DFT results

| crystal | symmetry | case | theory | remark | V/N [Å3/atom] | experiment |
|---|---|---|---|---|---|---|
| intermetallic CoNiAl2 | No. 26 | - | DFT-r2SCAN | - | 12 | - |
| Lu4Si3GeO14 | No. 6 | - | MACE-MPA-0 (machine-learned potential) | - | 13 | - |
| Cs2LaBiTe4 | P2/m | - | DFT-r2SCAN | - | 43 | - |
| Cd2Ge2PAs3 | No. 5 | - | DFT-PBEsol | - | 24 | - |
| copper sulfide (Cu2S) | No. 12 | - | r²SCAN+D3(BJ) | doubtful | 14 | Cu2S (P43212): volume 15.02 Å³/atom (diffraction) |
| orthorhombic OsB2 | No. 59 | (001) in-plane biaxial strain of -2% | HSEsol | - | 9 | unstrained OsB2 (Pmmn): volume 9.18 Å³/atom (diffraction) |
| Si3C | No. 12 | (001) in-plane biaxial strain of -0.75% | Tersoff (force field) | - | 14 | - |
| moissanite-6H (SiC) | - | (10-10) in-plane biaxial strain of +0.5% | r²SCAN+D4 | - | 10 | unstrained SiC (6-layer polytype, P63mc): volume 10.36 Å³/atom (diffraction) |
| intermetallic HfIr2Zn | No. 123 | - | DFT-r2SCAN | - | 15 | - |
| intermetallic ZrNbVW | No. 216 | - | r²SCAN+D3(BJ) | - | 17 | - |
| ferruccite (NaBF4) | Cmcm | at 4.5 GPa | DFT-HSE06 | - | 11 | NaBF4 (Cmcm) at ambient pressure: volume 12.11 Å³/atom (diffraction) |
| ScAlCO | No. 186 | - | DFT-PBEsol | - | 12 | ScAlCO (R-3m): volume 11.55 Å³/atom (293 K, diffraction) |
| cesium mercury zinc arsenide (CsHgZn3As3) | No. 25 | - | DFT-r2SCAN | - | 25 | - |
| Nb4S3Se5 | No. 156 | - | HSE06+D3(BJ) | - | 20 | - |
| Zn5S3Te2 | No. 5 | - | Stillinger-Weber (force field) | - | 23 | - |
| barium zirconium oxide (BaZrO3) | No. 148 | - | SCAN+rVV10 | - | 16 | BaZrO3 (Pm-3m): volume 14.73 Å³/atom (diffraction) |